First-principles data

| Crystal | Symmetry | System | Theory | Result | measured |
|---|---|---|---|---|---|
| ordered ZnS0.75Te0.25 | R3m, no. 160 | pressure: 2 GPa | HSE06 hybrid DFT | calculated smallest direct gap 1.215 eV | - |
| V2MoO8 | Cmm2 | -1.5% uniaxial strain along [100] | DD-r2SCANH | calculated smallest direct gap 2.852 eV | - |
| Ga6Al2Se5S3 | P3m1, no. 156 | - | HSE06+D3 | calculated smallest direct gap 2.415 eV | - |
| Rb3SbF6 | R3 | +2% biaxial strain in the (0001) plane, other dimensions held | DFT (PBEsol) | calculated smallest direct gap 4.334 eV | - |
| Bi2GaS4I | C2/m, no. 12 | in the Bi2InS4I lattice | HSE06 hybrid DFT | calculated smallest direct gap 2.003 eV | - |
| Sr3Sb2O8 | R-3m | +1% biaxial strain in the (0001) plane | TM | calculated smallest direct gap 2.860 eV | - |
| Al6N2P3As | P3m1, no. 156 | - | HSE06 hybrid DFT | calculated smallest direct gap 0.192 eV | - |
| RbInAsH | P6_3mc, no. 186 | - | DD-r2SCANH | calculated smallest direct gap 1.563 eV | - |
| half-Heusler TiPtGe | - | - | HSE06 hybrid DFT | calculated smallest direct gap 2.575 eV; hole mass (harmonic mean over directions) 0.583 m_e | - |
| ordered RuAs1.5P0.5 | Pm, no. 6 | +2.4% (001) biaxial strain, out-of-plane dimension fixed | GLLB-SC | calculated smallest direct gap 0.925 eV | - |
| C9H8INO2S | P-1 | at 3 GPa | r2SCAN meta-GGA | calculated smallest direct gap 2.994 eV | - |
| antiperovskite Ca3SnO | Pm-3m | -1.5% uniaxial strain along [111] | HSE12s | calculated smallest direct gap 0.372 eV; energy relative to the unstrained cell 2.180 meV/atom; uniaxial stress, positive in tension -2.001 GPa | - |
| ordered ZnTe0.5Se0.5 | P-4m2, no. 115 | - | MVS | calculated smallest direct gap 2.506 eV | ZnTe0.5Se0.5 (alloy, F-43m): band gap = 2.3 eV |
| COS | R3m | at 6 GPa | HSE06+D3 | calculated smallest direct gap 5.498 eV | - |
| GaSiO3 | P-31m, no. 162 | sheared by +2.25% between the [1-100] and [0001] axes | QSGW | calculated smallest direct gap 7.498 eV | - |
| AlBiO3 | C2/m, no. 12 | +2% biaxial strain parallel to (001) | AM05 | calculated smallest direct gap 2.720 eV | - |
| GaAl2P3 | P3m1, no. 156 | - | DFT-LDA | calculated smallest direct gap 1.922 eV | - |
| C6H8N2O2 | P2_1/c, no. 14 | - | DFT-LDA | calculated smallest direct gap 2.368 eV | - |
| In2Ti2O7 | C2/m, no. 12 | - | B1WC | calculated smallest direct gap 4.668 eV | - |
| hexagonal LiO | - | - | HSE06 hybrid DFT | calculated smallest direct gap 4.623 eV; hole mass (harmonic mean over directions) 3.049 m_e | optical gap = 3.0 eV (powder, 295 K, UV/Vis diffuse reflectance) |
| Sr2ZrTiO6 | P4/mmm, no. 123 | in the Ba2ZrTiO6 lattice | evGW0@PBEsol | calculated smallest direct gap 4.381 eV; median energy of the optical transitions 9.537 eV | - |
| Cd4HgTe2Se3 | Cm, no. 8 | +3% biaxial strain parallel to (100) | HSE06 hybrid DFT | calculated smallest direct gap 0.364 eV | - |
| cubic CsTaO3 | - | - | r2SCAN meta-GGA | calculated smallest direct gap 2.268 eV | - |
| CsGeO6Cl | P312 | -0.8% uniaxial strain along [11-20] | HSE06 hybrid DFT | calculated smallest direct gap 4.413 eV; energy relative to the unstrained cell 0.564 meV/atom; uniaxial stress, positive in tension -1.322 GPa | - |